First-principles data

With HSE06, we obtain for Cd2Be2S3Se in Amm2 a theoretical band gap of 2.56 eV.
Calculations on Ti3Au in P4/mmm with LDA yield a theoretical band gap of 0.00 eV. In experiments on Ti3Au (A15, Pm-3n), the band gap is 0 eV (a metal, no gap).
Calculations on Ca2Ag3Au3Ga4 in Imm2 with LDA yield a theoretical band gap of 0.00 eV.
Calculations on GaTaO4 in F-43m (fixed GaVO4 cell) with HSE06 yield a theoretical band gap of 6.62 eV. In the lab, unstrained GaTaO4 (P2/c) shows a band gap of 4.61 eV (powder, diffuse reflectance).
With LC-ωPBE, we obtain for YScGa2N4 in P4mm (fixed YScIn2N4 cell) (remark: doubtful: this method may have relaxed the cell to another structure than the given one) a theoretical band gap of 6.83 eV.
With r²SCAN, we obtain for Ca2Mn4PbGe3 in Amm2 (fixed Ba2Mn4PbGe3 cell) (remark: doubtful: it relaxed to a cell whose proportions differ from the given one's by over 8%) a theoretical band gap of 0.00 eV.
With HSE06, we obtain for SrCaNCl in P6_3mc a theoretical band gap of 3.35 eV.
Calculations on ZrTe2S6 in C2/m (-3% biaxial (001) strain at constant perpendicular cell length) with TM yield a theoretical band gap of 0.75 eV.
Calculations on Ba4SbBiO in I4mm with HSE06 yield a theoretical band gap of 1.14 eV.
With GW (G0W0 from r2SCAN), we obtain for Ga5SbAs4 in I-4m2 a theoretical band gap of 1.18 eV.
With mBJ, we obtain for wurtzite InN in P6_3mc ((10-10)-plane biaxial strain: -4.5%) a theoretical band gap of 0.83 eV. Experiment gives unstrained InN (P63mc) a band gap of 0.7 eV (approximate).
With HISS, we obtain for Rb3YCl6 in R-3 a theoretical band gap of 7.15 eV.
Calculations on In2AlGaS4 in Cm with DD-r2SCANH yield a theoretical band gap of 1.80 eV.
With B3PW91, we obtain for SrPdO3 in C2/m ((010)-plane biaxial strain: -1%) a theoretical band gap of 3.39 eV.
Calculations on ZnN6 in C2 (+1% uniaxial strain along [100]) with DD-RSH-CAM yield a theoretical band gap of 7.02 eV.
Calculations on Li3F2Cl in P-3m1 with HSE06 yield a theoretical band gap of 6.13 eV.